According to HSE06, a (001)-oriented surface of YNi<sub>4</sub>Sn<sub>6</sub> (I-42m) (13.9 Å film) has a density of states within about 0.2 eV of the Fermi energy of 0.365 states/eV per atom. According to SG4, a (010)-oriented surface of V<sub>5</sub>Ru<sub>6</sub>Zn (Cmmm) (12.6 Å film) has a density of states within about 0.2 eV of the Fermi energy of 0.899 states/eV per atom. At the LDA level, a (100)-oriented surface of TiPt<sub>8</sub> (I4/mmm) (16.6 Å film) shows a density of states within about 0.2 eV of the Fermi energy of 1.064 states/eV per atom. According to PBEsol, a (101)-oriented surface of CeRuAsO (P4/nmm) (3.6 Å film) (remark: doubtful) has a density of states within about 0.2 eV of the Fermi energy of 1.724 states/eV per atom. According to PBEsol, a (001)-oriented surface of chromium tetraphosphide (CrP<sub>4</sub>) (C2/c) (10.6 Å film) has a density of states within about 0.2 eV of the Fermi energy of 0.348 states/eV per atom, a spin polarisation in the vicinity of the Fermi level of 14.35 % and a maximum spin magnetic moment on a single atom of 1.172 μB. At the optB88-vdW level, a (110)-oriented surface of IrPdCuGa (F-43m) (4.2 Å film) shows a density of states within about 0.2 eV of the Fermi energy of 0.814 states/eV per atom. According to HSE06, the (11-20) surface of Hf2GaC (R-3m) (9.8 Å film) has a density of states within about 0.2 eV of the Fermi energy of 0.404 states/eV per atom. At the rev-vdW-DF2 level, a (100) film of Hf2In5 (about 10 Å thick) shows a density of states within about 0.2 eV of the Fermi energy of 0.755 states/eV per atom. According to PBEsol, a (110)-oriented surface of Hf<sub>5</sub>Zn<sub>3</sub> (P4/mmm) (9.0 Å film) has a density of states within about 0.2 eV of the Fermi energy of 0.971 states/eV per atom. According to r2SCAN+D3(BJ), a (101)-oriented surface of Rh<sub>5</sub>Zn<sub>4</sub>Si (P4/mmm) (5.8 Å film) has a density of states within about 0.2 eV of the Fermi energy of 0.740 states/eV per atom. According to rVV10, tin sesquiselenide (Sn<sub>2</sub>Se<sub>3</sub>) (R-3m) has a density of states within about 0.2 eV of the Fermi energy of 0.472 states/eV per atom, a Hill shear modulus of 7.19 GPa, a VRH-averaged elastic modulus E of 20.38 GPa, an elastic modulus C<sub>11</sub> of 69.66 GPa, an elastic modulus C<sub>12</sub> of 34.50 GPa and an elastic modulus C<sub>13</sub> of 31.55 GPa. According to r²SCAN, a sheet of ScHfTe4 (P2/m) (1 layer) has a density of states within about 0.2 eV of the Fermi energy of 0.310 states/eV per atom. According to r²SCAN, YMn2Ge2 (I4/mmm, no. 139) has a density of states within about 0.2 eV of the Fermi energy of 0.519 states/eV per atom, a spin polarisation in the vicinity of the Fermi level of -43.21 % and a maximum spin magnetic moment on a single atom of 3.774 μB. Experiment gives it an ordered moment of 2.23 μB (for Mn, 2 K, neutron powder diffraction). At the PBEsol level, a (001)-oriented surface of ErAgTe<sub>2</sub> (P-42<sub>1</sub>m) (9.4 Å film) (remark: doubtful) shows a density of states within about 0.2 eV of the Fermi energy of 1.655 states/eV per atom. According to PBEsol+D3, CsCuF3 (P4/mbm) has a density of states within about 0.2 eV of the Fermi energy of 0.222 states/eV per atom, a spin polarisation in the vicinity of the Fermi level of 1.35 % and a maximum spin magnetic moment on a single atom of 0.074 μB. At the r2SCAN+SOC level, the (100) surface of YPd2Ga (Pnma) (10.9 Å film) shows a density of states within about 0.2 eV of the Fermi energy of 0.577 states/eV per atom.